* BaPbO3 (space group Imma): DFT (LDA) formation energy from the elements -2.03 eV atom⁻¹
* KNbO3 (space group Pm-3m): SevenNet-0 (machine-learned potential) formation energy from the elements -2.47 eV atom⁻¹ [observed: KNbO3 (orthorhombic perovskite, Amm2): formation enthalpy -1336 kJ/mol (powder, 298 K, oxide melt solution calorimetry with thermochemical cycle)]
* InGaAsBi (space group R3m): PET-OMAD-S (machine-learned potential) formation energy from the elements -0.03 eV atom⁻¹
* Co$_{3}$Pt$_{2}$Ni$_{3}$ (space group Pmmm): DFT-PBE (remark: doubtful: it includes the strain energy of another functional's geometry) formation energy from the elements -0.05 eV atom⁻¹
* TiPtSi (space group Pnma): DFT-PBEsol formation energy from the elements -1.08 eV atom⁻¹
* InAlB$_{4}$N$_{6}$ (space group Cm): DFT-PBEsol formation energy from the elements -0.76 eV atom⁻¹
* zinc silicon nitride (ZnSiN$_{2}$) (space group R3m): PW91 (remark: doubtful: it includes the strain energy of another functional's geometry) formation energy from the elements -0.65 eV atom⁻¹
* Al$_{5}$GaN$_{6}$ (space group P31m): PW91 (remark: doubtful: it includes the strain energy of another functional's geometry) formation energy from the elements -1.25 eV atom⁻¹
* Pd4SeS7 (space group R3): DFT-r2SCAN formation energy from the elements -0.28 eV atom⁻¹
* GaAlPSb (space group R3m): PET-OMat-S (machine-learned potential) formation energy from the elements -0.22 eV atom⁻¹
* barium germanate (BaGeO$_{3}$) (space group P2$_{1}$2$_{1}$2$_{1}$): DFT-r2SCAN formation energy from the elements -2.52 eV atom⁻¹
* LaNiSi (space group I41md): PET-OMat-S (machine-learned potential) formation energy from the elements -0.72 eV atom⁻¹